First-principles data

HSE gives Mg6Ge2Si (space group Immm) a theoretical smallest direct gap of 0.79 eV and a theoretical SOC-corrected band gap of 0.47 eV. r²SCAN gives SrIr4Si3 (space group P4/mmm) a theoretical density of 11.78 g/cc, an energy above the convex hull of competing phases of 28 meV atom⁻¹, a cohesive energy of 6.34 eV per atom and a density of states at the Fermi energy of 0.35 per eV per atom. r²SCAN+U gives Cs3Fe2F9 (space group P63/mmc, No. 194) (remark: the magnetic order is undecided) a largest atomic magnetic moment of 3.99 μ_B, a magnetic polarization J of 0.00 T and a lowest energy among non-FM spin configurations, referenced to FM of 0.0 meV per magnetic atom. r²SCAN predicts that β-anhydrous magnesium sulfate (remark: without LO-TO splitting) has a highest phonon wavenumber at q = 0 (without LO–TO splitting) of 1259 1/cm. Experimentally, it has a highest zone-centre phonon of 1256 cm⁻¹ (powder, Raman spectroscopy).